Computed values

MoGeP [P4/nmm]; HSE06 hybrid DFT; density of states within about 0.2 eV of the Fermi level 0.636 states/eV per atom; shear modulus (Hill average) 54.61 GPa; Young's modulus (Hill average) 149.2 GPa; elastic constant C11 202.7 GPa; elastic constant C12 162.9 GPa; elastic constant C13 163.1 GPa
Ti2FeIr2PdAl2 [P-4m2], +2% biaxial strain in the (001) plane, other dimensions held; r2SCAN meta-GGA; density of states within about 0.2 eV of the Fermi level 0.451 states/eV per atom; spin polarisation near the Fermi level 19.19 %; largest spin moment on one atom 1.856 μB; energy relative to the unstrained cell 13.48 meV/atom; mean in-plane stress, positive in tension 7.362 GPa
Be4IrTl [F-43m]; LDA (VWN); density of states within about 0.2 eV of the Fermi level 0.190 states/eV per atom
Co2PtNi [I4/mmm], -3% biaxial strain in the (100) plane; LDA (VWN); density of states within about 0.2 eV of the Fermi level 1.245 states/eV per atom; mean Fermi velocity 2.743 10⁵ m/s; spin polarisation near the Fermi level -70.21 %; largest spin moment on one atom 1.739 μB
CuAgSn8 [C222]; HISS; density of states within about 0.2 eV of the Fermi level 0.400 states/eV per atom
InBSb2 [P-4m2], -1% uniaxial strain along [100]; TM; density of states within about 0.2 eV of the Fermi level 0.142 states/eV per atom; energy relative to the unstrained cell 0.415 meV/atom; uniaxial stress, positive in tension -0.449 GPa
Mo2W5 [R-3m], on the lattice of Ti2W5; HSE06 hybrid DFT; density of states within about 0.2 eV of the Fermi level 0.344 states/eV per atom
Hf2CrMn3 [R-3m], +1.5% uniaxial strain along [1-100]; DFT (PBEsol); density of states within about 0.2 eV of the Fermi level 0.939 states/eV per atom; spin polarisation near the Fermi level 33.20 %; largest spin moment on one atom 1.061 μB; energy relative to the unstrained cell 1.745 meV/atom; uniaxial stress, positive in tension 2.813 GPa
AlRh [I4_1/amd]; HISS; density of states within about 0.2 eV of the Fermi level 0.641 states/eV per atom; mean Fermi velocity 5.160 10⁵ m/s
FeIr4Ge3 [P4/mmm]; HSEsol; density of states within about 0.2 eV of the Fermi level 0.457 states/eV per atom; spin polarisation near the Fermi level -12.17 %; largest spin moment on one atom 3.497 μB
Y3Te2Se [P-3m1]; DFT-LDA; density of states within about 0.2 eV of the Fermi level 0.581 states/eV per atom
YNi4Si [Cmmm]; optB88-vdW; density of states within about 0.2 eV of the Fermi level 0.592 states/eV per atom
Ta3Ni2 [I4/mmm]; HISS; density of states within about 0.2 eV of the Fermi level 0.413 states/eV per atom
TaWMo2P4 [Fmm2]; HSE06 hybrid DFT; density of states within about 0.2 eV of the Fermi level 0.313 states/eV per atom
Ba2YZrO6 [C2/m], -1.2% biaxial strain in the (001) plane; HSE06 hybrid DFT; density of states within about 0.2 eV of the Fermi level 0.707 states/eV per atom; energy relative to the unstrained cell 2.536 meV/atom; mean in-plane stress, positive in tension -2.217 GPa
HfIrCu4 [F-43m]; WC; density of states within about 0.2 eV of the Fermi level 0.739 states/eV per atom
V2MoAu [P4/mmm], on the lattice of Ti2MoAu; AM05; density of states within about 0.2 eV of the Fermi level 1.211 states/eV per atom; mean Fermi velocity 2.486 10⁵ m/s
Co2GaAl [Fm-3m]; DFT-LDA; density of states within about 0.2 eV of the Fermi level 0.571 states/eV per atom; mean Fermi velocity 2.905 10⁵ m/s
Mo3Al5 [Cmmm]; BEEF-vdW; density of states within about 0.2 eV of the Fermi level 0.678 states/eV per atom
LuCo2Ge2 [I4/mmm]; DFT-LDA; density of states within about 0.2 eV of the Fermi level 0.603 states/eV per atom
Lu2PtAl3 [R-3m]; DFT-LDA; density of states within about 0.2 eV of the Fermi level 0.575 states/eV per atom
hcp Ru [P6_3/mmc], -1% uniaxial strain along [1-100]; HSE06 hybrid DFT; density of states within about 0.2 eV of the Fermi level 0.619 states/eV per atom; mean Fermi velocity 8.295 10⁵ m/s; energy relative to the unstrained cell 2.547 meV/atom; uniaxial stress, positive in tension -6.245 GPa
Cu2IrZn [P4/mmm]; HSE03; density of states within about 0.2 eV of the Fermi level 0.407 states/eV per atom; mean Fermi velocity 5.680 10⁵ m/s
Y3RhGa3Si2 [P-62m]; r2SCAN meta-GGA; density of states within about 0.2 eV of the Fermi level 0.240 states/eV per atom
BaGe2 [P-3m1], on the lattice of BaSi2; HSE06 hybrid DFT; density of states within about 0.2 eV of the Fermi level 0.091 states/eV per atom
HfPdCuSn2 [I-4m2]; r2SCAN meta-GGA; density of states within about 0.2 eV of the Fermi level 0.348 states/eV per atom
WMoRu5Ir [Amm2]; r2SCAN meta-GGA; density of states within about 0.2 eV of the Fermi level 0.810 states/eV per atom
Ta2Ru3Al [Cmmm]; optB88-vdW; density of states within about 0.2 eV of the Fermi level 0.678 states/eV per atom
CaPbO2S [P4mm]; LAK; density of states within about 0.2 eV of the Fermi level 0.173 states/eV per atom
L12 Al3Y; DFT (PBEsol); density of states within about 0.2 eV of the Fermi level 0.308 states/eV per atom; mean Fermi velocity 7.894 10⁵ m/s; Drude plasma energy (mean over directions) 5.812 eV; resistivity times mean free path, ρλ (mean over directions) 14.04 10⁻¹⁶ Ω m²
Rh5Ni [P4/mmm]; r2SCAN-L; density of states within about 0.2 eV of the Fermi level 1.499 states/eV per atom
Li [Im-3m]; r2SCAN meta-GGA; density of states within about 0.2 eV of the Fermi level 0.438 states/eV per atom; mean Fermi velocity 9.313 10⁵ m/s; Drude plasma energy (mean over directions) 6.968 eV; resistivity times mean free path, ρλ (mean over directions) 9.651 10⁻¹⁶ Ω m²; vs measured: plasma energy 6.4 eV (by fitting optical data)